{"formula": "Sr₃As₂S", "sg": "P6̄2m", "xc": "PBE", "volumetric mass density [g cm⁻³]": 4.02, "energy relative to competing phases [meV per atom]": 118, "atomisation energy per atom [eV/atom]": 3.63, "density of states at the Fermi level [per eV per atom]": 0.10}
{"formula": "Mg₃BN₃ (magnesium boron nitride)", "sg": "P6₃/mmc", "xc": "the RPA on the volume (on PBEsol's orbitals)", "volume in the random-phase approximation [Å3/atom]": 12.46, "experiment": "volume = 12.46 Å³/atom (diffraction)"}